First-principles data

[PBEsol] ordered Ge₁.₅Si₅.₅C (Cm): average volume per atom = 17.7 Å3/atom
[PBEsol] Ni3Fe (I4/mmm): average volume per atom = 10.6 Å3/atom [expt.: Ni3Fe (Pm-3m): volume 11.14 Å³/atom (diffraction)]
[LDA] CrGe₂SeS₂ (Immm): average volume per atom = 18.0 Å3/atom
[PBE] ordered CuIn₀.₅Al₀.₅O₂ (Pnnm): average volume per atom = 12.2 Å3/atom
[r2SCAN] ordered In₁.₅Al₀.₅S₃ (R3): average volume per atom = 20.9 Å3/atom
[PBE] InSc2GaAl2N6 (Cm): average volume per atom = 12.9 Å3/atom
[PBE+D3(BJ)] ordered In₀.₅Ga₀.₅Se₀.₅Te₀.₅ (P3m1): average volume per atom = 29.5 Å3/atom
[SevenNet-0 (machine-learned potential)] TiNbCN (R3m): average volume per atom = 10.6 Å3/atom
[PBEsol] Ni₂In₃ (P3̄m1): average volume per atom = 17.3 Å3/atom [expt.: volume 17.65 Å³/atom (diffraction)]
[SevenNet-0+D3(BJ) (machine-learned potential)] β-TaNO: average volume per atom = 10.7 Å3/atom [expt.: volume 10.76 Å³/atom (diffraction)]
[PET-OMat-S (machine-learned potential)] NbW₂MoSi₈ (Cmmm): average volume per atom = 13.9 Å3/atom
[PET-OMAD-S (machine-learned potential)] HfMoSi (Pnma): average volume per atom = 16.2 Å3/atom
[PBE] KCuBi₂O₆ (R32): average volume per atom = 14.4 Å3/atom
[PBE] Cd5S4Se (R3m): average volume per atom = 26.7 Å3/atom
[PET-OMat-S (machine-learned potential)] NiCuAl (P3m1): average volume per atom = 12.4 Å3/atom
[PBEsol] BPS₄ (I4̄): average volume per atom = 18.5 Å3/atom [expt.: BPS4 (I222): volume 22.15 Å³/atom (diffraction)]
[PBE] Ni2Cu2Al3In (I4mm): average volume per atom = 13.7 Å3/atom
[PET-OMat-S+D3(BJ) (machine-learned potential)] Sc₃YAl₂N₆ (C2): average volume per atom = 11.0 Å3/atom
[MACE-MPA-0 (machine-learned potential)] ordered TiSi₀.₅Ge₀.₅ (C2/m) (remark: doubtful): average volume per atom = 15.4 Å3/atom
[rigid-ion Morse (force field)] alpha-quartz SiO2 (P3121): average volume per atom = 12.7 Å3/atom [expt.: volume 12.56 Å³/atom (diffraction)]
[SevenNet-l3i5 (machine-learned potential)] Rh₂Sn (Pnma): average volume per atom = 16.3 Å3/atom [expt.: volume 15.94 Å³/atom (diffraction)]
[PW91] Pt (Fm-3m): average volume per atom = 15.8 Å3/atom [expt.: volume 15.08 Å³/atom (diffraction)]
[PBE] ordered ZnS₀.₅Se₀.₅ (P3m1): average volume per atom = 21.9 Å3/atom
[PBEsol] NaLiTaNbO6 (R3): average volume per atom = 11.3 Å3/atom
[PBE] ordered W₀.₆Mo₀.₄ (C2/m): average volume per atom = 16.1 Å3/atom
[PBEsol] body-centered cubic Mo: average volume per atom = 15.3 Å3/atom [expt.: volume 15.59 Å³/atom (diffraction)]
[r2SCAN] K2PbPCl (Cmmm): average volume per atom = 33.4 Å3/atom
[PBEsol] Ni2GeSi (P21/m): average volume per atom = 12.5 Å3/atom
[rigid-ion Morse (force field)] Si3GeO8 (P-4m2): average volume per atom = 17.9 Å3/atom
[PBEsol] ordered Ga₀.₂₅In₀.₇₅Sb₀.₇₅As₀.₂₅ (Aem2): average volume per atom = 31.4 Å3/atom
[Stillinger-Weber (force field)] ordered ZnSe₀.₅Te₀.₅ (P3m1): average volume per atom = 25.6 Å3/atom
[PBE] BaSrMoO₄ (I4mm): average volume per atom = 15.0 Å3/atom